We ran TASK on SnO (space group Pmn21) (-1% biaxial strain in the (100) plane) and found that its electron effective mass is 0.36 m0.
We ran vdW-DF3-opt1 on SrCuSb (space group P63/mmc) and found that its cell volume per atom is 25.3 Å^3/atom.
We ran r2SCAN on Cu3SbSe4 (space group Pc) and found that its cell volume per atom is 22.9 Å^3/atom. When Cu3SbSe4 (I-42m) is measured, the volume is 22.59 Å³/atom (diffraction).
We ran r2SCAN on InAl3N2As2 (space group Cm) (at 3 GPa) and found that its distance from In to its farthest first-shell neighbor is 2.191 angstrom and its relative volume variation is -2.714 %.
When SrPtO3 (space group P6322) (constrained to the CaPtO3 lattice) is calculated with M06-HF, the theoretical bandgap energy is 11.15 eV.
When La3Li3Bi4 (space group I-43d) is calculated with PBEsol, the E_form is -0.77 eV atom⁻¹.
We ran LDA on CsNa2Cl3 (space group P-3m1) and found that its cell volume per atom is 25.2 Å^3/atom.
When CV2 (space group P-3m1) (-2.4% [0001] uniaxial strain) is calculated with GFN1-xTB (tight binding), the strain energy per atom is 2.208 meV atom⁻¹ and the longitudinal stress in uniaxial tension (+) or compression (−) is -4.506 GPa.